DFT results

Q: What does r²SCAN+D3(BJ) give for AlGaTe$_3$ (space group No. 36)?
A: The density ρ is 5.442 g cm⁻³, the mean distance to the closest neighbouring atom is 2.631 Å, the lattice parameter along the a axis is 4.103 Å, the unit-cell parameter b is 21.21 Å, the lattice parameter c is 6.724 Å and the mean interatomic distance between tellurium and its 3 nearest neighbouring atoms is 2.722 Å.

Q: What does r²SCAN give for Sn$_5$SSe$_2$Te$_2$ (space group No. 160)?
A: The density ρ is 5.918 g cm⁻³, the mean distance to the closest neighbouring atom is 2.936 Å, the lattice parameter along the a axis is 4.315 Å, the lattice parameter c is 54.22 Å and the Sn-site bond length averaged over the 6 nearest neighbours is 3.087 Å.

Q: What does r²SCAN give for HfInS2 (space group R-3m)?
A: The density ρ is 6.044 g cm⁻³, the mean distance to the closest neighbouring atom is 2.651 Å, the lattice parameter along the a axis is 3.558 Å, the lattice parameter c is 26.87 Å and the S-site bond length averaged over the 3 nearest neighbours is 2.540 Å.

Q: What does r²SCAN give for Ti3Ge5As (space group C2)?
A: The density ρ is 6.803 g cm⁻³, the mean distance to the closest neighbouring atom is 2.636 Å, the lattice parameter along the a axis is 4.923 Å, the unit-cell parameter b is 8.538 Å, the lattice parameter c is 6.756 Å and the angle β between the conventional lattice vectors a and c is 90.39 °.

Q: What does r²SCAN give for TiRhIr2Al8 (space group P4/mmm)?
A: The density ρ is 5.891 g cm⁻³, the mean distance to the closest neighbouring atom is 2.564 Å, the lattice parameter along the a axis is 6.200 Å, the lattice parameter c is 5.507 Å and the Ir-site bond length averaged over the 10 nearest neighbours is 2.592 Å.

Q: What does HSE give for BaCO3 (space group Ama2)?
A: The density ρ is 3.932 g cm⁻³, the mean distance to the closest neighbouring atom is 1.560 Å, the lattice parameter along the a axis is 9.301 Å, the unit-cell parameter b is 7.232 Å, the lattice parameter c is 4.956 Å and the Ba-site bond length averaged over the 6 nearest neighbours is 2.712 Å.
Experimentally, BaCO3 (witherite, Pnma) has a density of 4.31 g/cm³.

Task: estimate the r²SCAN result for AlAgNiZr (space group No. 164).
Answer: density ρ 7.160 g cm⁻³, mean distance to the closest neighbouring atom 2.551 Å, lattice parameter along the a axis 4.275 Å, lattice parameter c 8.347 Å and Ag-site bond length averaged over the 11 nearest neighbours 2.824 Å

Q: What does r²SCAN give for Cu$_2$TaW (space group No. 187)?
A: The density ρ is 13.98 g cm⁻³, the mean distance to the closest neighbouring atom is 2.722 Å, the lattice parameter along the a axis is 2.722 Å, the lattice parameter c is 9.108 Å and the W-site bond length averaged over the 12 nearest neighbours is 2.728 Å.

Task: estimate the r²SCAN result for Cd$_2$CaLi$_2$Te$_4$ (space group No. 12).
Answer: density ρ 4.645 g cm⁻³, mean distance to the closest neighbouring atom 2.849 Å, lattice parameter along the a axis 16.35 Å, unit-cell parameter b 4.388 Å, lattice parameter c 9.007 Å and angle β between the conventional lattice vectors a and c 119.2 °

Task: estimate the r²SCAN result for PtSrGe$_3$ (space group No. 107).
Answer: density ρ 8.068 g cm⁻³, mean distance to the closest neighbouring atom 2.665 Å, lattice parameter along the a axis 4.515 Å, lattice parameter c 10.11 Å and Pt-site bond length averaged over the 5 nearest neighbours 2.505 Å
As measured, PtSrGe3 (I4mm) has a = 4.486, c = 10.136 Å (X-ray powder diffraction).

Q: What does r²SCAN+D3(BJ) give for TiNbS$_4$ (space group No. 2)?
A: The density ρ is 3.898 g cm⁻³, the mean distance to the closest neighbouring atom is 2.432 Å and the mean interatomic distance between titanium and its 6 nearest neighbouring atoms is 2.427 Å.

Q: What does r²SCAN give for SnMg$_2$GeO$_6$ (space group No. 146)?
A: The density ρ is 5.336 g cm⁻³, the mean distance to the closest neighbouring atom is 1.952 Å, the lattice parameter along the a axis is 5.117 Å, the lattice parameter c is 13.83 Å, the mean interatomic distance between germanium and its 6 nearest neighbouring atoms is 1.925 Å and the mean interatomic distance between tin and its 6 nearest neighbouring atoms is 2.072 Å.

Q: What does GGA-PBEsol give for Pb$_4$Ge$_2$SeTe$_5$ (space group No. 156)?
A: The density ρ is 7.814 g cm⁻³, the mean distance to the closest neighbouring atom is 3.039 Å, the lattice parameter along the a axis is 4.371 Å, the lattice parameter c is 21.72 Å and the Ge-site bond length averaged over the 6 nearest neighbours is 2.965 Å.

Q: What does GGA-PBEsol give for Ag$_5$LiSb$_2$O$_8$ (space group No. 81)?
A: The density ρ is 6.604 g cm⁻³, the mean distance to the closest neighbouring atom is 2.016 Å, the lattice parameter along the a axis is 5.923 Å, the lattice parameter c is 6.578 Å, the mean interatomic distance between silver and its 4 nearest neighbouring atoms is 2.363 Å and the mean interatomic distance between lithium and its 4 nearest neighbouring atoms is 2.022 Å.

Q: What does r²SCAN give for PdBaO$_3$ (space group No. 221)?
A: The density ρ is 7.261 g cm⁻³, the mean distance to the closest neighbouring atom is 2.196 Å, the lattice parameter along the a axis is 4.056 Å and the smallest separation between any palladium atom and another atom is 2.028 Å.

Task: estimate the r²SCAN result for SrCaZnGa (space group Amm2).
Answer: density ρ 3.843 g cm⁻³, mean distance to the closest neighbouring atom 2.934 Å, lattice parameter along the a axis 4.555 Å, unit-cell parameter b 4.130 Å, lattice parameter c 12.07 Å and Zn-site bond length averaged over the 2 nearest neighbours 2.678 Å